DFT results

1. Ti2Zn3Rh3 (Fmmm): PET-OMAD-S (machine-learned potential) volume 13.8 Å³ per atom
2. orthorhombic ordered In0.5Ga0.5P0.75As0.25 (Cmm2, orthorhombic): GGA-PBE volume 24.3 Å³ per atom
3. orthorhombic Na2GeO3 (Cmc21, orthorhombic): AM05 volume 14.3 Å³ per atom [observed: volume 13.83 Å³/atom (diffraction)]
4. zinc-blende GaAs (F-43m): PET-MAD-S 1.6 (machine-learned potential) volume 22.8 Å³ per atom [observed: volume 22.59 Å³/atom (diffraction)]